DFT (PBE) run on HgMgSe2 in #115 finished: bulk modulus = 44 GPa
PBEsol+SOC run on AlCdPtSc in #216 finished: computed band gap = 0.00 eV
GFN1-xTB (tight binding) run on NbSe4W in #164, -0.8% biaxial strain in the (0001) plane finished: density of states within about 0.4 eV of the Fermi level = 0.595 states/eV per atom, energy relative to the unstrained cell = 1.024 meV/atom, mean in-plane stress, positive in tension = -1.203 GPa
SevenNet-l3i5 (machine-learned potential) run on CdIn2O6Zn2 in #160, +0.8% biaxial strain in the (11-20) plane finished: volume = 14.1 Å³/atom
DFT (PBE) run on AlN2Ta in #174 finished: density = 9.033 g/cm³, mean distance to the nearest neighbour = 2.034 Å, lattice constant a = 5.135 Å, lattice constant c = 5.698 Å, mean distance from the Al site to its first shell of neighbours = 2.087 Å
DFT (PBEsol) run on O5TiW in #107, at 20 GPa finished: volume = 14.1 Å³/atom
vdW-DF-cx run on S5Se3Sn4 in #6, on the lattice of Mo4S5Se3 finished: computed band gap = 0.00 eV [measured: unstrained SnS1.25Se0.75 (alloy, P-3m1): optical gap = 1.71 eV (300 K, piezoreflectance)]
SCAN run on Al2MnO4 in #227, on the lattice of MnV2O4 finished: magnetic moment = 0.71 μB/atom
DFT (LDA) run on AsTi in #225 finished: bulk modulus = 137 GPa
DFT (PBEsol) run on Sr2ZrSnO6 in P4mm finished: energy relative to the Pmm2 structure = 0.11 meV/atom
revTPSS run on O5SbTa in #107 (remark: doubtful: it includes the strain energy of another functional's geometry) finished: formation energy = -1.84 eV/atom
HSE06@PBE run on GeHfN8Si3Sn in #6, at 4.5 GPa finished: computed smallest direct gap = 3.328 eV
DFT (r2SCAN) run on CaFe2Si4O12 in C2 (remark: not the ground state; doubtful: differences from other cells or methods may come from unequal k-meshes, smearings or other settings) finished: largest spin moment on one atom = 3.986 μB
SevenNet-l3i5 (machine-learned potential) run on AgAsPb in #131, at 6 GPa finished: volume = 26.0 Å³/atom
DFT (PBE) run on O6RuSnSr2 in #123 finished: density of states within about 0.2 eV of the Fermi level = 0.481 states/eV per atom
MACE-MPA-0 (machine-learned potential) run on InGaO3 in R3c, +2% biaxial strain in the (10-10) plane, other dimensions held finished: energy relative to the unstrained cell = 9.580 meV/atom, mean in-plane stress, positive in tension = 6.361 GPa
DFT (r2SCAN) run on AsCuZn in #216, +2% biaxial strain in the (001) plane finished: density of states within about 0.2 eV of the Fermi level = 0.078 states/eV per atom
PET-OMat-S (machine-learned potential) run on B35 FeGe finished: volume = 14.4 Å³/atom [measured: FeGe (P213): volume = 12.89 Å³/atom (diffraction)]
PET-OMat-S (machine-learned potential) run on zinc-blende InSb in F-43m, +2% biaxial strain in the (001) plane finished: lowest optical phonon at the zone centre (negative if imaginary) = 156.3 cm⁻¹
DFT (PBEsol) run on O9Pb3Sn2Ti in #6, -0.8% biaxial strain in the (001) plane finished: electron effective mass = 0.43 m_e
vdW-DF-cx run on Hf3Zn in Pmm2 finished: density of states within about 0.2 eV of the Fermi level = 0.895 states/eV per atom, mean Fermi velocity = 2.175 10⁵ m/s
hybrid DFT (HSE06) run on rutile O2V, spins ferromagnetic finished: largest spin moment on one atom = 1.026 μB
revPBE run on C2SbV in #186 (remark: doubtful: the gap is so narrow that the bands may be crossed or inverted) finished: computed smallest direct gap = 0.709 eV
DFT (PBE) run on TaW2N3 in P-62c, +2.4% biaxial strain in the (0001) plane, other dimensions held finished: density of states within about 0.4 eV of the Fermi level = 0.498 states/eV per atom, energy relative to the unstrained cell = 28.73 meV/atom, mean in-plane stress, positive in tension = 17.74 GPa